Calculations on NbMo3Se7Te (space group P3m1) (-2% biaxial strain in the (0001) plane) with HSE06+D3(BJ) yield a theoretical band gap of 0.00 eV.

With GGA-PBEsol, we obtain for Ba₂Al₂O₅ (space group No. 123) (at 5 GPa) a theoretical band gap of 1.04 eV.

With PBEsol+DMFT, we obtain for V (space group No. 229) (+0.75% uniaxial strain along [111]) a largest lasting moment of a d shell in the paramagnet of 0.331 μB, a largest instantaneous moment of a d shell of 1.930 μB and a mass enhancement of the quasiparticles of 1.350.

Calculations on BaAs₂O₄ (space group No. 166) with r²SCAN+D4 yield a mean electron effective mass of 1.66 m_e.

Calculations on MoVTe₄ (space group No. 164) (-1% biaxial strain in the (0001) plane) with rev-vdW-DF2 yield a density of states within about 0.4 eV of the Fermi level of 0.419 states/eV per atom, a spin polarisation near the Fermi level of -8.21 %, a largest spin moment on one atom of 0.815 μB, an energy relative to the unstrained cell of 2.207 meV/atom and a mean in-plane stress, positive in tension of -1.333 GPa.

Calculations on Mo₃SSe₅ (space group No. 8) (+0.75% biaxial strain in the (001) plane) with GFN1-xTB (tight binding) yield a hole mass (harmonic mean over directions) of 1.640 m_e.

Calculations on Pb₅SnSe₄Te₂ (space group No. 6) with GGA-PBEsol yield a theoretical band gap of 0.00 eV.

With HSE, we obtain for BaSeF₆ (space group No. 5) a theoretical smallest direct gap of 5.824 eV and a median energy of the optical transitions of 10.44 eV.

Calculations on Sc₂MnZn (space group No. 65) (spins 120° spiral) with GGA-PBEsol yield a volume of 16.8 Å³/atom.

Calculations on WAg₂Ni₂ (space group No. 12) (-1% biaxial strain in the (001) plane) with GGA-PBEsol yield a volume of 13.8 Å³/atom.

Calculations on Cr₄Al₃ (space group No. 139) with r²SCAN (remark: doubtful) yield a density of states within about 0.2 eV of the Fermi level of 0.230 states/eV per atom, a spin polarisation near the Fermi level of 73.09 % and a largest spin moment on one atom of 2.561 μB.

Calculations on HfPo (space group No. 194) with r²SCAN yield a formation energy of -0.04 eV/atom.

In the lab, MgZn2O3 (alloy, P63mc) shows a band gap of 3.99 eV (film, optical transmission). With evGW0@r²SCAN, we obtain for MgZn2O3 (space group P3m1) (+2.4% uniaxial strain along [11-20]) a theoretical band gap of 3.41 eV.

Calculations on Mo₄Ag₃ (space group No. 69) with GGA-PBEsol yield a density of states within about 0.2 eV of the Fermi level of 0.736 states/eV per atom, a shear modulus (Hill average) of 50.96 GPa, a Young's modulus (Hill average) of 141.0 GPa, a Poisson's ratio (Hill average) of 0.383, a longitudinal speed of sound in a polycrystal of 5.025 km/s and a transverse speed of sound in a polycrystal of 2.188 km/s.

Calculations on Li2CdSiS2Se2 (space group C2) with GGA-PBEsol yield a lowest optical phonon at the zone centre (negative if imaginary) of 62.75 cm⁻¹, a mean electronic relative permittivity of 5.430 and a long-wavelength refractive index (mean over directions) of 2.330.

Calculations on Ru₇Ge₃Si (space group No. 187) with r²SCAN yield a formation energy of -0.02 eV/atom.

With GGA-PBEsol, we obtain for LiYRhSb (space group No. 216) (remark: without LO-TO splitting) a highest zone-center phonon frequency of 344 cm-1.

Calculations on PbZn₇O₈ (space group No. 156) with HSE yield a theoretical smallest direct gap of 3.223 eV.

With GGA-PBEsol, we obtain for Cu₃InS₆ (space group No. 65) a density of 4.649 g/cm³, a mean distance to the nearest neighbour of 2.320 Å, a lattice constant a of 8.955 Å, a lattice constant b of 10.61 Å, a lattice constant c of 3.742 Å and a mean distance from the S site to its first shell of neighbours of 2.342 Å.

Measurements on unstrained AgInTe2 (I-42d) find a volume of 33.02 Å³/atom (diffraction). Calculations on AgInTe₂ (space group No. 156) (+1.6% biaxial strain in the (0001) plane) with GGA-PBEsol yield a volume of 33.9 Å³/atom.

With optB86b-vdW, we obtain for MnPd (space group No. 123) (+0.75% uniaxial strain along [001]) a net magnetic moment of 0.00 μB/atom.

With HSE06+D3(BJ), we obtain for CuS2C2O6F6 (space group P-1) a theoretical band gap of 3.85 eV.

With r²SCAN, we obtain for Ta₃Fe₂Au (space group No. 123) a theoretical band gap of 0.00 eV.

Calculations on Ba₄C₂N₄Br₂ICl (space group No. 1) with GGA-PBEsol (remark: doubtful) yield a hole mass (harmonic mean over directions) of 2.805 m_e.